{"formula": "titanium tritelluride", "sg": "P21/m, #11", "xc": "r2SCAN+D3(BJ)", "volume per atom [Å³/atom]": 27.0}
{"formula": "CaAg3Ga2", "sg": "Cmmm, #65", "xc": "MACE-MPA-0 (machine-learned potential)", "volume per atom [Å³/atom]": 20.3}
{"formula": "AlInGaBSb4", "sg": "Pm, #6", "xc": "DFT-PBEsol", "volume per atom [Å³/atom]": 27.1}
{"formula": "Rb2KTlI4", "sg": "P2/m, #10", "xc": "DFT (LDA)", "volume per atom [Å³/atom]": 41.9}
{"formula": "cubic perovskite BaMoO3", "sg": "Pm-3m, #221", "case": "under uniaxial strain of -1% in the [111] direction", "xc": "DFT-HSE06", "volume per atom [Å³/atom]": 12.9}
{"formula": "half-Heusler NbIrGe", "experiment": "NbIrGe (Pnma): volume = 15.52 Å³/atom (diffraction)", "xc": "MACE-MPA-0 (machine-learned potential)", "volume per atom [Å³/atom]": 18.6}
{"formula": "NbAgIn2", "sg": "P4/mmm, #123", "xc": "DFT-PBEsol", "volume per atom [Å³/atom]": 18.9}
{"formula": "Cu5In", "sg": "C2/m, #12", "case": "biaxial ε∥ = -1.5%, (001) plane", "xc": "DFT-r2SCAN", "volume per atom [Å³/atom]": 12.8}
{"formula": "YHS2", "sg": "Pmn21", "xc": "r2SCAN+D3(BJ)", "volume per atom [Å³/atom]": 21.4}
{"formula": "zinc germanium dinitride", "sg": "I-42d, #122", "experiment": "ZnGeN2 (Pna21): volume = 11.40 Å³/atom (diffraction)", "xc": "DFT-HSE06", "volume per atom [Å³/atom]": 11.3}
{"formula": "ordered Nb2Te0.5Se0.5", "sg": "Imma, #74", "xc": "optB88-vdW", "volume per atom [Å³/atom]": 21.6}
{"formula": "InAl3B2Sb6", "sg": "P3m1, #156", "xc": "N12", "volume per atom [Å³/atom]": 25.7}
{"formula": "BeCu2BrCl3", "sg": "Cm", "case": "-1.6% biaxial strain in the (010) plane", "xc": "PET-OMat-S (machine-learned potential)", "volume per atom [Å³/atom]": 21.3}
{"formula": "TiMnCoSn", "sg": "F-43m, #216", "xc": "PET-OMat-S (machine-learned potential)", "volume per atom [Å³/atom]": 14.0}
{"formula": "PbZn4Te2Se3", "sg": "Cm, #8", "xc": "rev-vdW-DF2", "volume per atom [Å³/atom]": 28.3}
{"formula": "A15 Ti3Pd", "xc": "BEEF-vdW", "volume per atom [Å³/atom]": 16.3}